First-principles data

revPBE gives CuCd4As3 (P-6m2) an average volume per atom of 23.8 Å³ per atom. PBEsol predicts that ZnCdSeTe (P3m1, no. 156) has an average volume per atom of 28.1 Å³ per atom. MACE-MPA-0 (machine-learned potential) gives RuNiSi4 (P4/mmm, no. 123) (remark: doubtful: it relaxed to a cell whose proportions differ from the given one's by over 8%) an average volume per atom of 14.4 Å³ per atom. MEAM (force field) gives MnCo3 (P4/mmm) an average volume per atom of 11.2 Å³ per atom. Experiment gives unstrained C (Fd-3m) a volume of 5.67 Å³/atom (293 K, diffraction). SCC-DFTB (tight binding) predicts that diamond (C) (-0.5% biaxial strain in the (001) plane) has an average volume per atom of 5.6 Å³ per atom. PBEsol gives CdHgTe2 (R3m) an average volume per atom of 34.6 Å³ per atom. When BN (F-43m) is measured, the volume is 5.91 Å³/atom (diffraction). r2SCAN+rVV10 predicts that BN (Fmm2) has an average volume per atom of 8.9 Å³ per atom. PBEsol gives Ni3SeO6 (R3, no. 146) (-0.5% biaxial strain in the (10-10) plane) (remark: not the ground state) an average volume per atom of 9.5 Å³ per atom.